## InGaAl2O6 (Cm), -3% biaxial strain in the (010) plane
LDA results
calculated band gap: 2.76 eV

## Zn₄GeSi₃N₈ (#81)
HSE06@PBE results
calculated minimum direct energy gap: 4.649 eV

## ordered Zr₀.₂₅Ti₀.₇₅O₂ (#3), under 5 GPa pressure
GFN1-xTB (tight binding) results
remark: without LO-TO splitting
highest Γ-point phonon frequency: 727 cm⁻¹

## ordered Ga₀.₇₅Al₀.₂₅As (#156), under 2 GPa pressure
LDA results
effective mass of electrons: 0.08 mₑ

## CdSnSiGeO₇ (#1), +2% isotropic strain within the (001) plane
GGA-PBE results
atomic volume: 13.2 Å^3/atom

## yttrium indium aluminum oxide (YInAl₂O₆) (#155), -3% isotropic strain within the (0001) plane
GGA-PBE results
lattice parameter along the a axis: 5.110 Å
unit-cell parameter c: 13.10 Å
D_calc: 5.948 g/cc
average nearest-neighbour interatomic distance: 1.928 Å
shortest In–neighbor distance in the first coordination shell: 2.085 Å
longest center-to-vertex distance in the In coordination polyhedron: 2.085 Å

## tetragonal rutile SnO₂, +3% isotropic strain within the (001) plane
PET-MAD-S 1.6 (machine-learned potential) results
atomic volume: 12.6 Å^3/atom
expt.: unstrained SnO2 (P42/mnm): volume = 11.92 Å³/atom (diffraction)

## In3GaTe2Se2, sheet
SCAN results
remark: doubtful
electron affinity: 4.27 eV

## niobium vanadium oxide (Nb₃VO₈) (#65)
vdW-DF results
remark: not the ground state
density of states within about 0.4 eV of the Fermi energy: 0.460 states/eV per atom
spin polarisation in the vicinity of the Fermi level: 32.70 %
largest local magnetic moment (spin contribution): 2.044 μ_B

## tungsten nitride (WN) (#186)
CHGNet 0.3.0 (machine-learned potential) results
shear modulus (VRH average): 37.88 GPa
Hill Young's modulus EH: 108.4 GPa
stiffness matrix element C11: 306.5 GPa
stiffness matrix element C12: 231.1 GPa
stiffness matrix element C13: 214.8 GPa
stiffness matrix element C33: 461.4 GPa
expt.: WN (phase not stated): Young's modulus = 390 GPa (single crystal)

## ceria (CeO₂), under uniaxial strain of +3% in the [111] direction
r²SCAN results
calculated minimum direct energy gap: 2.220 eV
expt.: unstrained CeO2 (fluorite, Fm-3m): smallest direct gap = 3.37 eV (powder, diffuse reflectance)

## cerium zirconium oxide (Ce₃ZrO₈) (#123)
r²SCAN results
lattice parameter along the a axis: 3.777 Å
unit-cell parameter c: 10.74 Å
D_calc: 6.935 g/cc
average nearest-neighbour interatomic distance: 2.304 Å

## ordered CdSe₀.₂₅S₀.₇₅ (#215)
r2SCAN+D4 results
ε(0): 9.2

## ZrSSe, sheet
GGA-PBEsol results
remark: doubtful
effective mass of electrons: 0.40 mₑ

## Mg₂PCl (#160), +2.4% isotropic strain within the (0001) plane
GGA-PBE results
lowest zone-center optical phonon frequency (negative if imaginary): 74.49 cm⁻¹

## ZrTi4Nb3N8 (R3m), +3% uniaxial strain along [0001], other dimensions held
PET-OMAD-S (machine-learned potential) results
strain energy Es: 11.50 meV/atom
uniaxial stress (tension positive): 11.84 GPa

## ordered Sn₀.₅Si₀.₅O₂ (#65), +0.75% isotropic strain within the (001) plane
mBJ results
calculated minimum direct energy gap: 3.478 eV

## face-centered cubic W
GGA-PBE results
D_calc: 18.58 g/cc
average nearest-neighbour interatomic distance: 2.853 Å
lattice parameter along the a axis: 4.035 Å
mean W-site bond distance (CN = 12): 2.853 Å
expt.: W (Im-3m): density = 19.3 g/cm³ (bulk); W (γ (fcc, A1), Fm-3m): a = 4.13 Å (film, 298 K)

## tetragonal GeS₂ (#122), -0.5% isotropic strain within the (110) plane
LDA results
effective mass of electrons: 0.64 mₑ

## In2CN (R-3m)
GGA-PBE results
density of states within about 0.2 eV of the Fermi energy: 0.440 states/eV per atom
average vF: 4.934 10⁵ m/s
shear modulus (VRH average): 71.54 GPa
Hill Young's modulus EH: 182.9 GPa
stiffness matrix element C11: 237.1 GPa
stiffness matrix element C12: 94.64 GPa

## Cd2MgSe3 (I-4m2)
PET-OMAD-S (machine-learned potential) results
remark: without LO-TO splitting
highest Γ-point phonon frequency: 282 cm⁻¹

## ordered Ge₀.₅Si₀.₅O₂ (#20), under uniaxial strain of +1% in the [001] direction
GLLB-SC results
hole effective mass (harmonic mean over directions): 2.479 mₑ

## Heusler TiCo₂Sn, under uniaxial strain of +1% in the [110] direction
PET-OMat-S (machine-learned potential) results
strain energy Es: 1.023 meV/atom
uniaxial stress (tension positive): 2.348 GPa

## ordered CdS₀.₅Te₀.₅ (#8)
LDA results
calculated band gap: 0.00 eV